Simulation summary

| Formula | Symmetry | System | Theory | Remark | Result | lab value |
|---|---|---|---|---|---|---|
| YF3 (yttrium(III) fluoride) | R-3c, No. 167 | - | PBEsol | - | volume 20.3 Å³ per atom | YF3 (Pnma): volume = 11.95 Å³/atom (diffraction) |
| ordered Hf0.4Zr0.2Ti0.4O2 | R3m, No. 160 | - | r2SCAN | - | formation energy -3.51 eV per atom | - |
| Nb6PbSn | Pm-3, No. 200 | - | SCAN | doubtful: it includes the strain energy of another functional's geometry | formation energy -0.14 eV per atom | - |
| Hg2NI | R3m, No. 160 | at 2 GPa | PBE | - | calculated band gap 0.00 eV | - |
| KBiTi2Se6 | P4/mmm, No. 123 | - | MACE-MPA-0 (machine-learned potential) | - | volume 25.6 Å³ per atom | - |
| TaSi5C2Ge4 | Pm, No. 6 | - | PBEsol | doubtful | density of states within about 0.4 eV of the Fermi level 0.276 states/eV per atom | - |
| Ti3VCN3 | Amm2, No. 38 | - | MACE-MPA-0 (machine-learned potential) | - | formation energy -1.44 eV per atom | - |
| Ni4SiGe3 | Pm | +3% biaxial strain in the (010) plane | PBE | - | volume 13.5 Å³ per atom | - |